When GaPtTi (P6<sub>3</sub>/mmc, #194) is calculated with BEEF-vdW, the cell volume per atom is 16 Å³/atom.
When AlLiPdTi (F-43m, #216) is calculated with WC, the reciprocal of the direction-averaged inverse hole effective mass is 1.195 m₀.
We ran PBEsol+D3(BJ) on YTeF (P63mc) and found that its elastic stiffness coefficient c<sub>13</sub> is 37.05 GPa, its elastic stiffness coefficient c<sub>33</sub> is 154.7 GPa, its elastic stiffness coefficient c<sub>44</sub> is 10.81 GPa, its ν<sub>VRH</sub> is 0.351, its polycrystalline longitudinal elastic wave velocity v<sub>l</sub> is 4.096 km s⁻¹ and its shear sound speed (polycrystalline) is 1.964 km s⁻¹.
When BaIn<sub>2</sub>Lu (P4/mmm, #123) is calculated with DFT (r2SCAN), the mass density is 7.297 g/cm³, the mean distance to the closest neighbouring atom is 3.317 angstrom, the a is 3.903 angstrom, the unit-cell edge length c is 8.096 angstrom and the average distance from the Lu site to its 8 nearest neighbors is 3.194 angstrom.
We ran DFT (PBEsol) on S<sub>8</sub>SiV<sub>4</sub> (F-43m, #216) and found that its mass density is 3.850 g/cm³, its mean distance to the closest neighbouring atom is 2.221 angstrom, its a is 9.445 angstrom and its average S-site bond length (first coordination sphere) is 2.230 angstrom.
We ran PET-OMat-S (machine-learned potential) on Al<sub>3</sub>GaO<sub>6</sub> (Pc, #7) (under uniaxial strain of -2% in the [010] direction) and found that its strain energy E<sub>s</sub> is 4.037 meV/atom and its applied uniaxial stress (σ > 0 for tension) is -7.416 GPa.
When YZnAsO (P4/nmm) is calculated with LAK, the calculated direct band gap is 1.824 eV. Measurements on it find a band gap of 1.9 eV (optical).
When rhombohedral chromium aluminum hydride (CrAlH₆) (R-3) is calculated with mBJ, the magnetic moment per atom is 0.4 μB/atom.
When Br<sub>2</sub>HK (I4/mcm, #140) is calculated with optB86b-vdW, the calculated band gap is 4.5 eV.
When BiK<sub>2</sub>S<sub>4</sub>Y (P2/m, #10) (under uniaxial strain of +0.75% in the [100] direction) is calculated with r²SCAN+D3(BJ), the strain energy E<sub>s</sub> is 0.353 meV/atom and the applied uniaxial stress (σ > 0 for tension) is 0.579 GPa.
We ran DFT (PBEsol) on Nb<sub>3</sub>Rh<sub>2</sub>Ti (P4mm, #99) (using the Hf<sub>3</sub>TiRh<sub>2</sub> cell parameters) (remark: without LO-TO splitting) and found that its maximum zone-center phonon frequency (no LO-TO splitting) is 212 1/cm.
When BaHfO<sub>8</sub>Sb<sub>2</sub> (C2/m, #12) is calculated with DFT (r2SCAN), the average electron effective mass is 0.48 m₀.
We ran DFT (PBEsol) on GaO<sub>6</sub>Y<sub>3</sub> (Cmc2<sub>1</sub>, #36) (at 12 gigapascals) and found that its static ε<sub>r</sub> is 12.
When CuLaS<sub>2</sub> (P3m1, #156) (at 1 gigapascals) is calculated with r²SCAN+D3(BJ) (remark: without LO-TO splitting), the maximum zone-center phonon frequency (no LO-TO splitting) is 337 1/cm.
We ran DFT (r2SCAN) on MnFeSi8 (Cmmm) and found that its magnetic moment per atom is 0.2 μB/atom.
When Br<sub>4</sub>LiNaSr (Cm, #8) (at 4 gigapascals) is calculated with PET-OMAD-S (machine-learned potential) (remark: without LO-TO splitting), the maximum zone-center phonon frequency (no LO-TO splitting) is 283 1/cm.
We ran PET-OMat-S (machine-learned potential) on CdHfZn (I4mm, #107) and found that its G<sub>Hill</sub> is 40.11 GPa, its E<sub>VRH</sub> is 104.2 GPa, its elastic stiffness coefficient c<sub>11</sub> is 127.9 GPa, its elastic stiffness coefficient c<sub>12</sub> is 75.77 GPa, its elastic stiffness coefficient c<sub>13</sub> is 65.97 GPa and its elastic stiffness coefficient c<sub>33</sub> is 108.8 GPa.
We ran DFT (PBEsol) on RhRu<sub>2</sub>Ta (I-4m2, #119) (using the TaRhCu<sub>2</sub> cell parameters) (remark: doubtful) and found that its EPC constant λ is 0.476.
We ran hybrid DFT (HSE06) on Ba<sub>2</sub>GdO<sub>6</sub>Sb double perovskite and found that its calculated band gap is 5.7 eV. As measured, Ba2GdO6Sb (Fm-3m) has a band gap of 4.46 eV (UV-Vis reflectance).
We ran PET-MAD-S 1.6 (machine-learned potential) on K<sub>3</sub>SSc<sub>3</sub>Se<sub>2</sub>Te<sub>3</sub> (Cm, #8) and found that its bulk modulus K is 38 GPa.
We ran MACE-MPA-0 (machine-learned potential) on La4Se3O4 (Amm2) and found that its cell volume per atom is 21 Å³/atom. As measured, La4Se3O4 (Amm2) has a volume of 21.02 Å³/atom (298 K, diffraction).
When AlS<sub>2</sub>Tl (C2/c, #15) is calculated with DFT (PBEsol), the formation energy from the elements is -0.9 eV/atom.
We ran PET-OMat-S (machine-learned potential) on Al<sub>2</sub>AsP (Pmc2<sub>1</sub>, #26) (under uniaxial strain of +0.5% in the [100] direction) and found that its κ<sub>l</sub>,avg (300 K) is 39.00 W/mK and its average lattice thermal conductivity of the isotopically pure crystal at 300 K is 39.00 W/mK.
When TaPd2Ni (P4/mmm) is calculated with hybrid DFT (HSE06), the wavenumber of the lowest-lying optical phonon at the Brillouin zone centre (negative if imaginary) is 100.8 1/cm.
When CaPt<sub>2</sub>Sc (Amm2, #38) is calculated with SevenNet-l3i5 (machine-learned potential), the maximum zone-centre phonon frequency ω<sub>max</sub> of the modelled cell is 220.2 1/cm.
When CoPt3 (Pm-3m) (+1.5% biaxial strain in the (001) plane) is calculated with DFT (r2SCAN) (remark: without LO-TO splitting), the maximum zone-center phonon frequency (no LO-TO splitting) is 196 1/cm.
We ran HISS+SOC on AgCuGaInTe<sub>4</sub> (I-4, #82) and found that its calculated direct band gap is 1.266 eV.
When Cu<sub>2</sub>MnSe<sub>2</sub>SiTe<sub>2</sub> (Fmm2, #42) is calculated with GW (G0W0 from HSE06), the calculated band gap is 1.4 eV.
When Ga<sub>2</sub>Ir<sub>3</sub>Sr (P6/mmm, #191) is calculated with DFT (LDA) (remark: doubtful), the density of states N(E) averaged over approximately E<sub>F</sub> ± 0.2 eV is 0.509 states/eV per atom.
We ran PET-OMat-S (machine-learned potential) on c-N<sub>4</sub>Zr<sub>3</sub> (ε<sub>biax</sub> = +0.5% in the (110) plane) and found that its strain energy E<sub>s</sub> is 0.606 meV/atom and its avg. in-plane stress (+ = tension) is 1.771 GPa.
When HfIrCu (Cmcm) (+0.8% biaxial strain in the (010) plane) is calculated with DFT (r2SCAN), the wavenumber of the lowest-lying optical phonon at the Brillouin zone centre (negative if imaginary) is 85.19 1/cm.
We ran hybrid DFT (HSE06) on PtRuSc<sub>2</sub> (P4/mmm, #123) and found that its calculated band gap is 0.0 eV.